C15 Co₂Y | r2SCAN meta-GGA | net moment 0.64 μB/atom; vs experiment: Co2Y (amorphous): saturation moment per atom = 1.07 μB (approximate, moment per Co atom)
Hf4FeCu3 [P4/mmm] | DFT (PBEsol) | net moment 0.05 μB/atom
BiIn₂IrO₈ [Cmmm], (001) in-plane biaxial strain of -1.6% | r2SCAN meta-GGA | net moment 0.17 μB/atom
SnAl₂Mn₃ [Cmmm] | rVV10 | net moment 1.15 μB/atom
MnFe4Pt3Co4 [Pmmm] | PBEsol+SOC | net moment 1.83 μB/atom
WRh₂MnO₈ [Cmmm] | r2SCAN meta-GGA | net moment 0.27 μB/atom
Zn₃Cr [I4/mmm], ↑↓↑↓ spin stacking of (110) planes | DFT (PBEsol) | net moment 0.00 μB/atom
MnBa₂P₂O₈ [C2/m] | DFT (PBEsol) | net moment 0.38 μB/atom
K2NiF4-type VSr₂O₄, (001) in-plane biaxial strain of -0.75% | r2SCAN meta-GGA | net moment 0.14 μB/atom
ReTe₂Cl₁₂ [P-1], uniaxially strained by +2.4% along [001], zero transverse strain | r²SCAN+rVV10 | net moment 0.20 μB/atom
CrO [P4₂/mmc], (001) in-plane biaxial strain of -0.8% | SCAN0 | net moment 0.00 μB/atom
Sr8Ir4CoPt3 [R3m] | HSE06 hybrid DFT | net moment 0.14 μB/atom
Ca2MgRhO6 [R-3], -3.6% biaxial strain in the (0001) plane, other dimensions held | OFR2 (remark: not the ground state) | net moment 0.00 μB/atom
PbMnSb₂O₈ [Cmmm] | HSE06 hybrid DFT | net moment 0.26 μB/atom
Cu₇Ni₅ [P3m1], under 4.5 GPa | DFT (PBEsol) | net moment 0.15 μB/atom
MgCoAu2B [P4/mmm] | DFT (PBEsol) | net moment 0.17 μB/atom
LiNi₃ [I4/mmm] | r2SCAN meta-GGA | net moment 0.38 μB/atom
NiLiI₄ [P2/m] | rev-vdW-DF2 | net moment 0.15 μB/atom
CuFeCoSnGe [Pmma], spins 90° spiral | HSE06 hybrid DFT | net moment 0.00 μB/atom
CrPd2 [Fmmm] | MS1 | net moment 0.00 μB/atom
VTaHf₅C₃ [P3m1] | r2SCAN meta-GGA | net moment 0.18 μB/atom
BiFeO3 [R3c] | GAM (remark: not the ground state) | net moment 1.00 μB/atom; vs experiment: BiFeO3 (perovskite): saturation moment per atom = 0.01 μB (in a saturating field, 5 K, weak ferromagnetism of canted antiferromagnet, epitaxial film, SQUID magnetometry)
Co₆RhAg₃ [P3m1], lattice fixed to that of Ir₃RhCo₆ | r2SCAN meta-GGA | net moment 1.16 μB/atom
RuSrTeO₆ [P312], (0001) plane strained biaxially by -2.25%, remaining dimensions unchanged | DFT (PBEsol) | net moment 0.22 μB/atom
CuFeAg₂P₂O₈ [P-4], +3% [001] uniaxial strain | r2SCAN meta-GGA | net moment 0.36 μB/atom
TiMo₂S₆ [P-31m], lattice fixed to that of Hf₂TiS₆ | r²SCAN+rVV10 | net moment 0.44 μB/atom
Ni₄InCo [Pm] | HSE06 hybrid DFT | net moment 0.79 μB/atom
MnRh2In [P4/mmm], -1% biaxial strain in the (001) plane | WC | net moment 1.09 μB/atom
V₂MnS₂Se₂ [C2/m], all spins aligned parallel | r2SCAN meta-GGA | net moment 0.77 μB/atom
Mn2CoGe [F-43m] | mBEEF (remark: doubtful: the run may have ended in a false, metastable or unconverged electronic or spin state) | net moment 2.24 μB/atom; vs experiment: saturation moment per atom = 0.7475 μB (polycrystal, 5 K, SQUID)
OsRbBr₆ [R-3m], under 1 GPa | r2SCAN meta-GGA (remark: doubtful: two programs disagree under PBEsol) | net moment 0.38 μB/atom
PrCuAl3 [I4mm] | DFT (PBEsol) | net moment 0.42 μB/atom